Simulation summary

We ran GGA-PBEsol on TaP (P-62m, no. 189) and found that its calculated electronic band gap is 0.00 eV. Measurements on TaP (I41md) find a band gap of 0 eV (metallic, no gap).
We ran HSE06 hybrid DFT on AgSn2 (Fm-3m) (+1.6% biaxial strain in the (111) plane) and found that its calculated electronic band gap is 0.00 eV.